a-In–Ga–Zn–O with cation ratio In:Ga:Zn = 4:2:3, In atom (bonded to 6 O; 3.00 Å from the defect) at interstitial H (charge -1; as a hydroxyl; nearest metals In at 2.3 Å, Zn at 2.5 Å, In at 2.6 Å, Zn at 2.8 Å and In at 2.9 Å) / r2SCAN meta-GGA (remark: not checked against measurements; a learned potential made the glass; metals trap two of the electrons, and in HSE06 such forms are almost never as stable as charge +1; includes a lasting rearrangement of the glass; without the cell's charged background, about 0.2 eV higher per unit of positive charge; with the core hole its sign may differ) / initial-state indium 1s core-electron binding energy minus its mean value in the film without defects 0.03 eV / initial-state indium 1s core-electron binding energy minus that of the same atom without the defect 0.26 eV
the reaction Rh(CH2CHCH2)3* → Rh(CH2CHCH2)2* + CH2CHCH2* on Rh(111) / harmonic transition-state theory on r2SCAN+rVV10//rev-vdW-DF2 (remark: the same calculation in rev-vdW-DF2 missed its lab check on barriers; it probably has a faster way to split; the saddle is mainly another motion than the bond's breaking; the slab's lower magnetic state isn't used) / lg(k_fwd/s⁻¹) at 200 °C 8.8 / lg(k_fwd/s⁻¹) at 300 °C 9.5 / lg(k_fwd/s⁻¹) at 400 °C 10.0 / log10 kb (s⁻¹ per site, unit coverages) at 300 °C -15.8 / log10 of the reaction probability per incident gas molecule at 300 °C 0.0
ZrNi2Si2 (I4/mmm) / r2SCAN meta-GGA / lattice parameter a 3.749 angstrom / c lattice constant 9.648 angstrom [experiment: a = 3.75, c = 9.68 Å (diffraction)]
clean NiSi(010) (Pnma setting, b the shortest axis), surface Ni atom (bonded to 5 Si, and to Al of the adsorbate; 0.1 Å below the adsorbate-free surface's top heavy atom) beside reacted AlMe2Cl (split into CH3AlCl (on Ni and Si) and CH3 (on Si)), surface coverage 0.89 nm⁻² / RPBE ΔSCF on r2SCAN+rVV10 geometries (remark: its lab check passed, but had no case like this; the thin slab distorts; the surface is metastable, as it has a lower form; other products may be lower) / XPS chemical shift of Ni 2p3/2 from the substrate component -0.43 eV
gas-phase dissociative ionization e⁻ + SnCl2(OMe) → SnCl(OMe) + Cl⁺ + 2 e⁻ / CCSD(T)//ωB97X-D3(BJ) (remark: not checked against measurements) / minimum energy thermochemically required for the reaction at 0 K 14.61 eV
coincidence interface of Ru(0001) with O-terminated α-quartz SiO2(0001), 13:4 lattice match, 13.9° rotation, strains of -0.9% and -0.9% in SiO2 / DFT (PBEsol) (remark: not checked against measurements; an idealized interface; the bare oxygen-rich face may have a lower form; its electronic or magnetic state is unsure) / work of separation for cohesive failure in the Ru, leaving its interfacial layer bonded to the other side 6.12 J m-2
FeCp2 adsorbed on α-cristobalite SiO2(101) with 4.9 single silanols per nm², coverage 0.61 × 10¹⁴ cm⁻², molecular state / r2SCAN+rVV10 / deformation energy of the surface 0.20 eV / adsorbate deformation energy 0.01 eV / ΔE_int of the deformed adsorbate and slab -0.91 eV / nonlocal vdW term of the adsorption energy -0.37 eV
t-phase (P42/nmc) HfO2 with La and Y dopants on 6.25% and 6.25% of the cation sites and compensating vacancies on 3.12% of the O sublattice, unstressed, disorder represented by a single Hf28La2Y2O62 quasirandom cell / DFT (PBEsol) (remark: not checked against measurements; the tetragonal cell is distorted, and is tetragonal only on average) / shortest axis of the pseudocubic unit cell 5.112 angstrom / intermediate edge length of the pseudocubic cell 5.113 angstrom / long-axis lattice parameter of the pseudocubic cell 5.154 angstrom
electron-attachment-induced cleavage of vapor-phase HfCl3 into neutral HfCl2 and the atomic chlorine anion / r2SCAN-D4//ωB97X-D3(BJ) (remark: not checked against measurements) / minimum energy thermochemically required for the reaction at 0 K 1.85 eV
the gas-phase dissociative electron attachment e⁻ + AsH2Ph → AsH2 + Ph⁻ / B2GP-PLYP-D3(BJ)//ωB97X-D3(BJ) (remark: not checked against measurements) / minimum energy thermochemically required for the reaction at 0 K 2.09 eV
epsilon1-Cu3Ge (Pmmn), r2SCAN structure, axes a < c < b / HSE06 hybrid DFT / G/A (ballistic) across (001) 0.721 ×10¹⁵ S/m² / G/A (ballistic) across (100) 0.800 ×10¹⁵ S/m² / G/A (ballistic) across (010) 0.807 ×10¹⁵ S/m² / G/A (ballistic) across (110) 0.832 ×10¹⁵ S/m² / G/A (ballistic) across (101) 0.803 ×10¹⁵ S/m² / G/A (ballistic) across (011) 0.752 ×10¹⁵ S/m²
Cl at the coincidence heterointerface of Rh(111) on Si-terminated 3C-SiC(111), A = 0.75 nm² per solute, coincidence lattice of 4:3 surface meshes, azimuthal rotation 30°, SiC strained by 0.7% and 0.7% / RPBE (remark: the same calculation in r2SCAN missed its lab check; an idealized interface, with no sites tried inside the SiC; the conductor would break within itself first; includes a transfer of charge that parted faces wouldn't have) / change in Griffith work of interfacial separation per solute atom (Rice-Wang, negative if embrittling), solute on the SiC fracture surface -4.96 eV
the reaction CH2N* → HCN* + H* on Hf/N-terminated HfN(100) / harmonic transition-state theory on r2SCAN+rVV10//rev-vdW-DF2 (remark: the same calculation in rev-vdW-DF2 missed its lab check on barriers; the program warned about an electronic state) / lg(k_fwd/s⁻¹) at 200 °C 8.7 / lg(k_fwd/s⁻¹) at 300 °C 9.1 / lg(k_fwd/s⁻¹) at 400 °C 9.5 / log10 kb (s⁻¹ per site, unit coverages) at 300 °C 5.7
amorphous InGaZnO4 of low density (5.24 g/cm³), O atom (bonded to 2 In and 2 Zn at 1.95 to 2.24 Å), defect-free, quenched sample 6 / HSE06 on r2SCAN geometries (remark: such values missed their lab check; a learned potential made the glass) / NQCC C_Q for ¹⁷O 1.86 MHz
the transition state for diffusion of P into the Si-terminated tetragonal MoSi2(112) surface, 1.2 P atoms/nm², between its most stable site up to 2.15 Å deep and that 2.15 to 4.3 Å deep / rev-vdW-DF2 (remark: the saddle leads to a state with a displaced host atom) / closest phosphorus–silicon contact distance 2.20 angstrom
Br loss from TiBr3* to give TiBr2* and Br* on Si-terminated C49-TiSi2(021) (a axis shortest, b axis longest) / r2SCAN+rVV10//rev-vdW-DF2 (remark: this method puts whole depositions too far uphill; the surface itself rearranges) / ΔEr (each adsorbed species calculated separately) -0.24 eV